1. tetragonal Ca2ZrTiO6 (P4mm): SevenNet-0 (machine-learned potential) elastic stiffness coefficient c11 181.0 GPa, elastic stiffness coefficient c12 46.05 GPa, elastic stiffness coefficient c13 59.27 GPa, elastic stiffness coefficient c33 48.09 GPa, elastic stiffness coefficient c44 -29.96 GPa
2. hexagonal BN (P-6m2), under biaxial strain of -3% in the (0001) plane: HSE06@PBE calculated direct band gap 6.053 eV [expt.: BN (hexagonal (h-BN), P63/mmc): smallest direct gap = 6.4 eV (film, 300 K, photocurrent spectroscopy)]
3. rock salt ScN (Fm-3m), under biaxial strain of -1% in the (001) plane: DFT (PBEsol) softest optical mode frequency at q = 0 (negative if unstable) 279.9 cm^-1
4. tetragonal CdHgTe2 (P4/mmm): DFT (PBEsol) DOS within ~0.2 eV of EF 0.455 states/eV per atom, average Fermi velocity 6.988 10⁵ m/s
5. monoclinic PdHgO2 (P2_1/c): DFT (PBEsol) mass per unit volume 9.720 g/cm3, average distance from each atom to its closest neighbor 2.017 angstrom, lattice constant a 5.071 angstrom, cell parameter along the b axis 4.294 angstrom, lattice constant c 5.498 angstrom, β angle of the conventional unit cell 104.6 degrees
6. GeSi3 (P3m1), at 0.5 GPa: DFT (PBEsol) softest optical mode frequency at q = 0 (negative if unstable) 78.40 cm^-1
7. orthorhombic PtSn4 (Ccce): rSCAN DOS within ~0.2 eV of EF 0.281 states/eV per atom
8. CaFeOS (Cmc21), -1% biaxial strain in the (001) plane: vdW-DF-cx magnetic moment 0.00 Bohr magnetons per atom
9. cubic VPtSi (F-43m): DFT (PBEsol) magnetic moment 0.33 Bohr magnetons per atom
10. orthorhombic SrZrO3 (Imma): DFT (LDA) calculated direct band gap 3.621 eV
11. monoclinic Y4PO4Cl (C2/m): DFT (PBE) me* 0.46 m0
12. monoclinic K2SnGeBr6 (Pm): DFT (r2SCAN) mass per unit volume 3.533 g/cm3, average distance from each atom to its closest neighbor 2.746 angstrom, lattice constant a 6.014 angstrom, cell parameter along the b axis 7.515 angstrom, lattice constant c 8.138 angstrom, β angle of the conventional unit cell 106.9 degrees